{"formula": "Sr2AuP", "sg": "R3m", "xc": "MS2", "remark": "doubtful", "harmonic mean of the directional hole effective masses [m0]": 1.617}
{"formula": "HgGa2SeTe3", "sg": "P1", "xc": "DFT-PBEsol", "remark": "doubtful", "electron effective mass [m0]": 0.09}
{"formula": "LaAlH6", "sg": "Fm-3m", "xc": "AM05", "minimum optical phonon frequency ω_min at the Γ point (imaginary modes negative) [1/cm]": -230.5}
{"formula": "Au4SnIn", "sg": "Cmmm", "xc": "DFT-HSE06", "enthalpy of formation [eV per atom]": -0.12}
{"formula": "In4AlAs5", "sg": "I-4", "xc": "SCAN", "calculated lowest direct bandgap [eV]": 0.375}
{"formula": "GaAl2N3", "sg": "Immm", "case": "-1.5% biaxial strain in the (010) plane", "xc": "DFT-HSE06", "calculated band gap [eV]": 4.19, "experiment": "GaAl2N3 (alloy, P63mc): band gap = 4.87 eV (film, optical transmittance and reflectance)"}
{"formula": "LiVF6", "sg": "C2/m", "case": "uniaxial strain ∥ [001]: -2.4%", "xc": "DFT-PBEsol", "strain energy per atom [meV/atom]": 0.551, "uniaxial stress (tension positive) [GPa]": -0.551}
{"formula": "PbS2", "sg": "Pnnm", "xc": "DFT-PBEsol", "Γ-point frequency of the computational cell's topmost phonon branch [1/cm]": 485.5}
{"formula": "LaHfNi", "sg": "P4/nmm", "xc": "DFT-HSE06", "calculated band gap [eV]": 0.00}
{"formula": "K4ZnBiSb", "sg": "R3m", "xc": "DFT-r2SCAN", "enthalpy of formation [eV per atom]": -0.52}
{"formula": "Cs2CoS2F", "sg": "P-3m1", "case": "uniaxial strain ∥ [0001]: +2.25%", "xc": "PET-OMAD-S (machine-learned potential)", "strain energy per atom [meV/atom]": 3.069, "uniaxial stress (tension positive) [GPa]": 2.097}
{"formula": "CaMgIn2", "sg": "Fm-3m", "xc": "DFT (LDA)", "remark": "doubtful: it includes the strain energy of another functional's geometry", "enthalpy of formation [eV per atom]": -0.37}
{"formula": "Al2NP", "sg": "P3m1", "case": "-1% biaxial strain in the (0001) plane", "xc": "vdW-DF2", "strain energy per atom [meV/atom]": 2.249, "mean in-plane normal stress in the tension-positive convention [GPa]": -2.240}
{"formula": "Sr2HfTe4", "sg": "Pbam", "xc": "DFT-PBEsol", "remark": "doubtful: the gap is so narrow that the bands may be inverted", "harmonic mean of the directional hole effective masses [m0]": 0.310}
{"formula": "InAl3As4", "sg": "P-43m", "case": "-0.8% uniaxial strain along [001]", "xc": "DFT-r2SCAN", "remark": "without LO-TO splitting", "highest-frequency Γ mode without LO–TO splitting [1/cm]": 371}
{"formula": "Ti2VAlC2", "sg": "P3m1", "case": "fixed Ti2NbAlC2 cell", "xc": "HSE03", "calculated band gap [eV]": 0.00}